Simulation summary

With PBEsol, harmonic, we obtain for CaAu5 [P6/mmm] (element: Ca) a lowest optical phonon at Γ (negative if imaginary) by PBEsol of 31 cm⁻¹, a highest phonon at Γ without the LO shift by PBEsol of 201 cm⁻¹, a lowest phonon among the waves that double the cell (negative if imaginary) by PBEsol of 14 cm⁻¹, a most imaginary phonon (negative, or 0 if there is none) by PBEsol of 0 cm⁻¹, a top of the phonon spectrum by PBEsol of 213 cm⁻¹ and a mean phonon frequency by PBEsol of 94 cm⁻¹. Calculations on the Ba-Nd-Bi compound BaNdBi₆ [Fm3̄m] (element: Nd) with PBEsol, harmonic yield a lowest optical phonon at Γ (negative if imaginary) by PBEsol of 34 cm⁻¹, a highest phonon at Γ without the LO shift by PBEsol of 122 cm⁻¹, a lowest phonon among the waves that double the cell (negative if imaginary) by PBEsol of 21 cm⁻¹, a most imaginary phonon (negative, or 0 if there is none) by PBEsol of 0 cm⁻¹, a top of the phonon spectrum by PBEsol of 122 cm⁻¹ and a mean phonon frequency by PBEsol of 63 cm⁻¹. Calculations on the sodium vanadium oxide NaVO₃ [R3̄] with PBEsol, harmonic yield a lowest optical phonon at Γ (negative if imaginary) by PBEsol of 168 cm⁻¹, a highest phonon at Γ without the LO shift by PBEsol of 827 cm⁻¹, a lowest phonon among the waves that double the cell (negative if imaginary) by PBEsol of 75 cm⁻¹, a most imaginary phonon (negative, or 0 if there is none) by PBEsol of -29 cm⁻¹ and a top of the phonon spectrum by PBEsol of 859 cm⁻¹. Calculations on SmBN₂ [R3̄m] with PBEsol, harmonic yield a lowest optical phonon at Γ (negative if imaginary) by PBEsol of 211 cm⁻¹, a highest phonon at Γ without the LO shift by PBEsol of 1692 cm⁻¹, a lowest phonon among the waves that double the cell (negative if imaginary) by PBEsol of 31 cm⁻¹, a most imaginary phonon (negative, or 0 if there is none) by PBEsol of 0 cm⁻¹, a top of the phonon spectrum by PBEsol of 1849 cm⁻¹ and a mean phonon frequency by PBEsol of 482 cm⁻¹. With PBEsol, harmonic, we obtain for Rb2ZnF6 [Fm-3m] a lowest optical phonon at Γ (negative if imaginary) by PBEsol of 74 cm⁻¹, a highest phonon at Γ without the LO shift by PBEsol of 489 cm⁻¹, a lowest phonon among the waves that double the cell (negative if imaginary) by PBEsol of 37 cm⁻¹, a most imaginary phonon (negative, or 0 if there is none) by PBEsol of 0 cm⁻¹, a top of the phonon spectrum by PBEsol of 496 cm⁻¹ and a mean phonon frequency by PBEsol of 200 cm⁻¹. Calculations on tetragonal MgF₂ with PBEsol, harmonic yield a lowest optical phonon at Γ (negative if imaginary) by PBEsol of 84 cm⁻¹, a highest phonon at Γ without the LO shift by PBEsol of 500 cm⁻¹, a lowest phonon among the waves that double the cell (negative if imaginary) by PBEsol of 110 cm⁻¹, a most imaginary phonon (negative, or 0 if there is none) by PBEsol of 0 cm⁻¹, a top of the phonon spectrum by PBEsol of 605 cm⁻¹ and a mean phonon frequency by PBEsol of 314 cm⁻¹. Experimentally, it has a highest zone-centre phonon of 515 cm⁻¹ (polarized Raman scattering at room temperature). Calculations on Lu2SnC [P63/mmc] (element: Sn) with PBEsol, harmonic yield a lowest optical phonon at Γ (negative if imaginary) by PBEsol of 40 cm⁻¹, a highest phonon at Γ without the LO shift by PBEsol of 511 cm⁻¹, a lowest phonon among the waves that double the cell (negative if imaginary) by PBEsol of 25 cm⁻¹, a most imaginary phonon (negative, or 0 if there is none) by PBEsol of 0 cm⁻¹, a top of the phonon spectrum by PBEsol of 549 cm⁻¹ and a mean phonon frequency by PBEsol of 190 cm⁻¹. Calculations on the calcium praseodymium nickel oxide CaPrNi₂O₆ [R32] with PBEsol, harmonic yield a lowest optical phonon at Γ (negative if imaginary) by PBEsol of -71 cm⁻¹, a highest phonon at Γ without the LO shift by PBEsol of 626 cm⁻¹, a lowest phonon among the waves that double the cell (negative if imaginary) by PBEsol of -49 cm⁻¹, a most imaginary phonon (negative, or 0 if there is none) by PBEsol of -71 cm⁻¹ and a top of the phonon spectrum by PBEsol of 626 cm⁻¹. With PBEsol, harmonic, we obtain for Zn3Te [Pm-3m] a lowest optical phonon at Γ (negative if imaginary) by PBEsol of -84 cm⁻¹, a highest phonon at Γ without the LO shift by PBEsol of 130 cm⁻¹, a lowest phonon among the waves that double the cell (negative if imaginary) by PBEsol of -60 cm⁻¹, a most imaginary phonon (negative, or 0 if there is none) by PBEsol of -84 cm⁻¹ and a top of the phonon spectrum by PBEsol of 137 cm⁻¹. With PBEsol, harmonic, we obtain for cubic perovskite BaNbO3 [Pm-3m] (element: O) a lowest optical phonon at Γ (negative if imaginary) by PBEsol of 129 cm⁻¹, a highest phonon at Γ without the LO shift by PBEsol of 540 cm⁻¹, a lowest phonon among the waves that double the cell (negative if imaginary) by PBEsol of 87 cm⁻¹, a most imaginary phonon (negative, or 0 if there is none) by PBEsol of 0 cm⁻¹, a top of the phonon spectrum by PBEsol of 704 cm⁻¹ and a mean phonon frequency by PBEsol of 310 cm⁻¹. With PBEsol, harmonic, we obtain for the calcium nitride CaN₂ [I4/mmm] a lowest optical phonon at Γ (negative if imaginary) by PBEsol of 275 cm⁻¹, a highest phonon at Γ without the LO shift by PBEsol of 1560 cm⁻¹, a lowest phonon among the waves that double the cell (negative if imaginary) by PBEsol of 79 cm⁻¹, a most imaginary phonon (negative, or 0 if there is none) by PBEsol of 0 cm⁻¹, a top of the phonon spectrum by PBEsol of 1560 cm⁻¹ and a mean phonon frequency by PBEsol of 380 cm⁻¹. With PBEsol, harmonic, we obtain for La₄O₂N₂Se [R3m] a lowest optical phonon at Γ (negative if imaginary) by PBEsol of 55 cm⁻¹, a highest phonon at Γ without the LO shift by PBEsol of 460 cm⁻¹, a lowest phonon among the waves that double the cell (negative if imaginary) by PBEsol of 26 cm⁻¹, a most imaginary phonon (negative, or 0 if there is none) by PBEsol of 0 cm⁻¹, a top of the phonon spectrum by PBEsol of 506 cm⁻¹ and a mean phonon frequency by PBEsol of 219 cm⁻¹. With PBEsol, harmonic, we obtain for the protactinium nitride PaN [Fm3̄m] a lowest optical phonon at Γ (negative if imaginary) by PBEsol of 417 cm⁻¹, a highest phonon at Γ without the LO shift by PBEsol of 417 cm⁻¹, a lowest phonon among the waves that double the cell (negative if imaginary) by PBEsol of 117 cm⁻¹, a most imaginary phonon (negative, or 0 if there is none) by PBEsol of 0 cm⁻¹, a top of the phonon spectrum by PBEsol of 470 cm⁻¹ and a mean phonon frequency by PBEsol of 271 cm⁻¹. With PBEsol, harmonic, we obtain for half-Heusler MgAuSn a lowest optical phonon at Γ (negative if imaginary) by PBEsol of 132 cm⁻¹, a highest phonon at Γ without the LO shift by PBEsol of 210 cm⁻¹, a lowest phonon among the waves that double the cell (negative if imaginary) by PBEsol of 48 cm⁻¹, a most imaginary phonon (negative, or 0 if there is none) by PBEsol of 0 cm⁻¹, a top of the phonon spectrum by PBEsol of 223 cm⁻¹ and a mean phonon frequency by PBEsol of 136 cm⁻¹. With PBEsol, harmonic, we obtain for PrCu2In [Fm-3m] a lowest optical phonon at Γ (negative if imaginary) by PBEsol of 98 cm⁻¹, a highest phonon at Γ without the LO shift by PBEsol of 164 cm⁻¹, a lowest phonon among the waves that double the cell (negative if imaginary) by PBEsol of 34 cm⁻¹, a frequency of the most imaginary phonon by PBEsol (negative, or 0 if there is none) of 0 cm⁻¹, a top of the phonon spectrum by PBEsol of 169 cm⁻¹ and a mean phonon frequency by PBEsol of 108 cm⁻¹. Calculations on the hafnium germanide HfGe [Fm3̄m] (element: Ge) with PBEsol, harmonic yield a lowest optical phonon at Γ (negative if imaginary) by PBEsol of 228 cm⁻¹, a highest phonon at Γ without the LO shift by PBEsol of 228 cm⁻¹, a lowest phonon among the waves that double the cell (negative if imaginary) by PBEsol of 68 cm⁻¹, a most imaginary phonon (negative, or 0 if there is none) by PBEsol of 0 cm⁻¹, a top of the phonon spectrum by PBEsol of 231 cm⁻¹ and a mean phonon frequency by PBEsol of 158 cm⁻¹. With PBEsol, harmonic, we obtain for the barium holmium manganese oxide BaHoMn₂O₆ [P4/mmm] a lowest optical phonon at Γ (negative if imaginary) by PBEsol of -96 cm⁻¹, a highest phonon at Γ without the LO shift by PBEsol of 682 cm⁻¹, a lowest phonon among the waves that double the cell (negative if imaginary) by PBEsol of -188 cm⁻¹, a most imaginary phonon (negative, or 0 if there is none) by PBEsol of -188 cm⁻¹ and a top of the phonon spectrum by PBEsol of 706 cm⁻¹. With PBEsol, harmonic, we obtain for the yttrium copper silicide YCuSi [I4₁md] a lowest optical phonon at Γ (negative if imaginary) by PBEsol of 121 cm⁻¹, a highest phonon at Γ without the LO shift by PBEsol of 369 cm⁻¹, a lowest phonon among the waves that double the cell (negative if imaginary) by PBEsol of 72 cm⁻¹, a most imaginary phonon (negative, or 0 if there is none) by PBEsol of 0 cm⁻¹, a top of the phonon spectrum by PBEsol of 371 cm⁻¹ and a mean phonon frequency by PBEsol of 190 cm⁻¹. With PBEsol, harmonic, we obtain for the sodium gold fluoride NaAuF₄ [P4/mbm] (element: Na) a lowest optical phonon at Γ (negative if imaginary) by PBEsol of 41 cm⁻¹, a highest phonon at Γ without the LO shift by PBEsol of 586 cm⁻¹, a lowest phonon among the waves that double the cell (negative if imaginary) by PBEsol of 22 cm⁻¹, a most imaginary phonon (negative, or 0 if there is none) by PBEsol of 0 cm⁻¹, a top of the phonon spectrum by PBEsol of 621 cm⁻¹ and a mean phonon frequency by PBEsol of 244 cm⁻¹. Calculations on Cr2O3 [R-3c] with PBEsol, harmonic yield a lowest optical phonon at Γ (negative if imaginary) by PBEsol of 234 cm⁻¹, a highest phonon at Γ without the LO shift by PBEsol of 643 cm⁻¹, a lowest phonon among the waves that double the cell (negative if imaginary) by PBEsol of 121 cm⁻¹, a most imaginary phonon (negative, or 0 if there is none) by PBEsol of 0 cm⁻¹, a top of the phonon spectrum by PBEsol of 667 cm⁻¹ and a mean phonon frequency by PBEsol of 406 cm⁻¹. Calculations on Ca2Cd2N [P-3m1] (element: Cd) with PBEsol, harmonic yield a lowest optical phonon at Γ (negative if imaginary) by PBEsol of 45 cm⁻¹, a highest phonon at Γ without the LO shift by PBEsol of 442 cm⁻¹, a lowest phonon among the waves that double the cell (negative if imaginary) by PBEsol of -4 cm⁻¹, a most imaginary phonon (negative, or 0 if there is none) by PBEsol of -23 cm⁻¹ and a top of the phonon spectrum by PBEsol of 490 cm⁻¹. With PBEsol, harmonic, we obtain for Th₂SbN₂ [I4/mmm] (element: Sb) a lowest optical phonon at Γ (negative if imaginary) by PBEsol of 68 cm⁻¹, a highest phonon at Γ without the LO shift by PBEsol of 554 cm⁻¹, a lowest phonon among the waves that double the cell (negative if imaginary) by PBEsol of 27 cm⁻¹, a most imaginary phonon (negative, or 0 if there is none) by PBEsol of -14 cm⁻¹ and a top of the phonon spectrum by PBEsol of 657 cm⁻¹. With PBEsol, harmonic, we obtain for half-Heusler MgCuSb [F-43m] (element: Sb) a lowest optical phonon at Γ (negative if imaginary) by PBEsol of 166 cm⁻¹, a highest phonon at Γ without the LO shift by PBEsol of 219 cm⁻¹, a lowest phonon among the waves that double the cell (negative if imaginary) by PBEsol of 70 cm⁻¹, a most imaginary phonon (negative, or 0 if there is none) by PBEsol of 0 cm⁻¹, a top of the phonon spectrum by PBEsol of 269 cm⁻¹ and a mean phonon frequency by PBEsol of 158 cm⁻¹. Calculations on the cesium sodium sulfide CsNaS [P4/nmm] (element: Na) with PBEsol, harmonic yield a lowest optical phonon at Γ (negative if imaginary) by PBEsol of 53 cm⁻¹, a highest phonon at Γ without the LO shift by PBEsol of 215 cm⁻¹, a lowest phonon among the waves that double the cell (negative if imaginary) by PBEsol of 31 cm⁻¹, a most imaginary phonon (negative, or 0 if there is none) by PBEsol of 0 cm⁻¹, a top of the phonon spectrum by PBEsol of 258 cm⁻¹ and a mean phonon frequency by PBEsol of 126 cm⁻¹.